{"compound": "Ba2AlTaO6", "space_group": "Fm-3m", "method": "HSE06", "formation energy [eV/atom]": -3.11}
{"compound": "BaCuSn3", "space_group": "I4mm, No. 107", "system": "(100) plane strained biaxially by +1%", "method": "BEEF-vdW", "calculated band gap [eV]": 0.00}
{"compound": "MgRhPtAu", "space_group": "Pmmm, No. 47", "method": "vdW-DF-cx", "density of states within about 0.2 eV of the Fermi level [states/eV per atom]": 0.990, "mean Fermi velocity [10⁵ m/s]": 3.619}
{"compound": "Ga2AlPAs2", "space_group": "P3m1", "system": "-0.75% biaxial strain in the (0001) plane", "method": "r²SCAN", "lowest optical phonon at the zone centre (negative if imaginary) [cm⁻¹]": 60.28, "mean lattice thermal conductivity at 300 K [W/(m K)]": 37.80, "lattice thermal conductivity across the c axis at 300 K [W/(m K)]": 41.63, "lattice thermal conductivity along the c axis at 300 K [W/(m K)]": 30.13, "mean lattice thermal conductivity at 300 K with a single isotope of each element [W/(m K)]": 38.51}
{"compound": "CuInAl3GaSe8", "space_group": "R3m, No. 160", "method": "PBEsol", "formation energy [eV/atom]": -0.65}
{"compound": "TaWMo3", "space_group": "I4mm, No. 107", "method": "HSE06", "volume [Å³/atom]": 15.9}
{"compound": "CoInSi", "space_group": "P21/m, No. 11", "system": "(010) plane strained biaxially by +1%", "method": "PBEsol", "density of states within about 0.2 eV of the Fermi level [states/eV per atom]": 0.540, "energy relative to the unstrained cell [meV/atom]": 2.094, "mean in-plane stress, positive in tension [GPa]": 2.171}
{"compound": "double perovskite Sr2AlNbO6", "system": "(111) plane strained biaxially by +2%", "measured": "unstrained Sr2AlNbO6 (Fm-3m): a = 7.786 Å (experimental cell edge)", "method": "HSE06", "lattice constant a [Å]": 7.850, "density [g/cm³]": 5.373, "mean distance to the nearest neighbour [Å]": 2.104, "shortest distance from Nb to its first shell of neighbours [Å]": 1.985, "longest distance from Nb to its first shell of neighbours [Å]": 1.985, "strain normal to the (111) plane [%]": -1.032}
{"compound": "InAlWO6", "space_group": "P-31c", "method": "LDA", "remark": "doubtful: it includes the strain energy of another functional's geometry", "formation energy [eV/atom]": -2.59}
{"compound": "AlTe", "space_group": "R-3m, No. 166", "system": "(0001) plane strained biaxially by +0.75%", "method": "mTASK", "calculated smallest direct gap [eV]": 3.264}
{"compound": "CsLiMnTe2", "space_group": "I-4m2", "method": "PBEsol+SOC", "remark": "not the ground state", "net magnetic moment [μB/atom]": 1.00}
{"compound": "InGaBr6", "space_group": "C2", "method": "HSE06+D3(BJ)", "volume [Å³/atom]": 28.5}